DFT results

HISS run on MgRb2CsBr5 (space group Immm, #71) finished: calculated band gap = 5.48 eV
r2SCAN+rVV10 run on ordered GeS0.25Se0.75 (space group Pm, #6), neutral Se_i, 32-atom cell (remark: doubtful: a label or description may not fit the structure that was computed) finished: calculated widest gap near the Fermi level = 1.075 eV; vs observed: GeS0.25Se0.75 (alloy, Pnma): band gap 1.27 eV (nanostructure, diffuse reflectance)
r2SCAN+rVV10 run on Ag2Ba4O (space group P2_1/m, #11) (remark: doubtful: it includes the strain energy of another functional's geometry) finished: energy of formation = -0.90 eV/atom
DFT-PBEsol run on VCaRbCl6 (space group P312, #149), neutral Cl_i, 27-atom cell finished: net spin moment of the cell = 5 μB, largest spin moment on one atom = 1.425 μB
PET-OMat-S+D3(BJ) (machine-learned potential) run on Ga4In4Se7Te (space group Pm, #6), Zn_In (site 1 of 4), 1 in 8 finished: substitution energy = 0.34 eV
DFT-PBEsol run on V11Fe (space group C2/m), neutral V vacancy (site 2 of 5), 24-atom cell, Fe-rich finished: defect formation energy = 2.86 eV
MACE-MPA-0 (machine-learned potential) run on V3Mo2Cr4 (space group P-3m1), (10-10) surface, 14.4 Å film finished: surface energy = 3.13 J/m2
DFT-r2SCAN run on nickel aluminate (space group I4_1/amd, #141), Au_Al, 1 in 8 finished: density of states within about 0.4 eV of the Fermi level = 0.157 states/eV per atom, spin polarisation near the Fermi level = -61.78 %, net spin moment of the cell = 8.002 μB, largest spin moment on one atom = 1.721 μB